Calculated properties

MnLi2O2 in P-3m1, no. 164, uniaxial strain ε = +0.5% along [0001] by DFT (PBEsol) → unit-cell parameter a 3.165 Å, lattice parameter c 5.260 Å, density 3.669 g cm⁻³, average nearest-neighbor distance 1.996 Å, distance from lithium to the closest atom in its first coordination shell 1.936 Å, longest Li–X distance (X = first-shell neighbor) 2.044 Å [experimental value: unstrained MnLi2O2 (P-3m1): a = 3.195, c = 5.303 Å (diffraction)]
CoFeF5 in P21/c by PBE+U → unit-cell parameter a 5.303 Å, lattice parameter b 9.880 Å, lattice parameter c 7.655 Å, angle between the a and c axes of the conventional cell 107.3 °